Crystal & Space group & Case & Functional & Remark & Result & expt. \\
\hline
GaAl4As4Sb & R3m & (11-20) surface, 4.1 Å film & DFT (PBEsol) & - & ionization potential 5.44 eV & - \\
fluorite CaF2 & - & - & DFT (PBEsol) & - & a 5.425 Å; density ρ 3.248 g/cc; average nearest-neighbor distance ⟨d_NN⟩ 2.349 Å; minimum interatomic distance 2.349 Å & a = 5.45 Å, density 3.18 g/cm³ (CaF2 type) \\
Sn3S5Se & Cm & 2D slab, 2L & PBE+D3(BJ) & - & energy of cleavage 0.34 J/m2 & - \\
Ca4ZnO5 (110) surface & I4/m & thickness t = 10.6 Å & DFT (PBE) & - & conduction band minimum below the vacuum level 1.40 eV & - \\
GeSe2 & Fdd2 & (010) surface, 16.1 Å film & DFT (PBE) & - & surface energy 0.18 J/m2 & - \\
CdHgBe2S4 & P3m1 & - & DFT (PBEsol) & - & theoretical band-gap energy 0.88 eV & - \\
Ga2TeSe & - & neutral Se_Ga (next to 1 Ga and 3 Se) in a sheet, 36-atom supercell & DFT (PBE) & - & vertical distance between the top and bottom atoms 5.303 Å; mean outward displacement of first-shell atoms from the defect site 0.210 Å; max. displacement of host atoms 0.473 Å & - \\
CdZnGe2O6 & R3 & neutral Cd_Zn, 40-atom supercell, referenced to the pure elements & DFT-LDA & doubtful: it includes the strain energy of another functional's geometry & E_form 0.37 eV & - \\
In4P3Sb & I-42m & - & DFT (PBEsol) & - & a 6.035 Å; c lattice constant 12.03 Å & - \\
α-SnSe & Pnma & 2D slab, 3L & rev-vdW-DF2 & - & average nearest-neighbor distance ⟨d_NN⟩ 2.758 Å; vertical distance between the top and bottom atoms 14.59 Å; average spacing between adjacent layers 5.826 Å & - \\
Co3RuSi4 & R3 & Ge_Si (next to 6 Co, 1 Ru and 6 Si), 1 out of 16 & DFT (PBEsol) & - & substitutional energy 0.87 eV & - \\
LiGaMo2O8 & P-1 & neutral V_O (site 6 of 8), 24-atom supercell & r2SCAN+rVV10 & - & theoretical widest band gap in the vicinity of the Fermi level 1.790 eV; theoretical energy of the lowest unoccupied state relative to the highest occupied state 1.480 eV & - \\
Zn5Se3Te2 (100) surface & Imm2 & thickness t = 6.2 Å & DFT (PBEsol) & - & ionization potential 5.48 eV & - \\
Hf2N2O (001) surface & C2/c & thickness t = 9.6 Å & DFT-LDA & - & conduction band minimum below the vacuum level 2.33 eV & - \\
GeHf5N8 & Pm & - & DFT (PBE) & - & theoretical band-gap energy 1.26 eV & - \\
Ga2AlPAs2 & I-4m2 & (100) surface, 7.9 Å film & PBE+D3 & doubtful: it includes the strain energy of another functional's geometry & surface energy 0.86 J/m2 & - \\
BaSrF4 (11-20) surface & R-3m & thickness t = 6.4 Å & DFT (PBE) & - & ionization potential 6.17 eV & - \\
zinc-blende InP (110) surface & F-43m & thickness t = 6.2 Å & DFT (PBE) & - & theoretical band-gap energy 0.60 eV & bulk InP (sphalerite, F-43m): band gap 1.35 eV (at Γ) \\
SnGeSiN4 & Pm & Bi_Si (site 2 of 2), 1 out of 4 & PBE+D3(BJ) & doubtful & total spin moment m_s of the cell 0.500 Bohr magnetons; largest on-site spin moment 0.124 Bohr magnetons & - \\
wurtzite CdS & P63mc & (10-10) surface, 10.9 Å film & PBE0@PBE & - & theoretical smallest valence-to-conduction band gap at the same k-point 3.032 eV & bulk CdS (P63mc): band gap 2.5 eV (298 K) \\
Hg3Zn2CdS3Se3 & P31m & neutral Hg_Se, 36-atom supercell, referenced to the pure elements & DFT (PBEsol) & - & E_form 2.54 eV & - \\
Si2GeSn & P3m1 & In substituting for Si (next to 1 Ge and 3 Sn), 12.5% In & DFT (PBEsol) & - & D(E) averaged from about 0.4 eV below to about 0.4 eV above E_F 0.174 states/eV per atom & - \\
InGaAlP3 & C2221 & - & SevenNet-l3i5 (machine-learned potential) & - & V/N 22.7 Å3/atom & - \\
RbAlSiO4 & P63 & neutral V_Rb, 42-atom supercell & DFT (PBE) & - & total spin moment m_s of the cell 1 Bohr magnetons; largest on-site spin moment 0.056 Bohr magnetons & - \\
In2SbP & P-4m2 & - & DFT-LDA & - & excess enthalpy over a mechanical mixture of F-43m InP and F-43m InSb 49.22 meV atom⁻¹ & - \\
Ti5TaAl2C4 & P3m1 & - & SevenNet-0 (machine-learned potential) & - & incompressibility 163 GPa & - \\
CoIr3 & Pm-3m & - & DFT-LDA & doubtful: it includes the strain energy of another functional's geometry & alloy formation energy referenced to the Fm-3m phases of iridium and cobalt 38.10 meV atom⁻¹ & - \\
AgCuAs2S2 (100) surface & Pmn21 & thickness t = 5.8 Å & DFT (PBE) & - & average nearest-neighbor distance ⟨d_NN⟩ 2.265 Å; slab thickness between the outermost nuclei 4.342 Å; minimum interatomic distance 2.176 Å & - \\
Fe2Ni & P-3m1 & Cu substituting for Ni, 1 in 9 & MACE-MPA-0 (machine-learned potential) & - & substitutional energy 0.42 eV & - \\
Sn4GeC3 & P-43m & - & DFT (PBEsol) & - & V/N 18.7 Å3/atom & - \\
marcasite-type RuP2 & Pnnm & (100) surface, 10.2 Å film & PBE+D2 & doubtful: it includes the strain energy of another functional's geometry & surface energy 2.89 J/m2 & - \\
rutile-type WO2 & - & - & DFT (PBEsol) & - & formation energy -1.98 eV atom⁻¹ & WO2 (P21/c): formation enthalpy -589.9 kJ/mol, or -2.038 eV/atom \\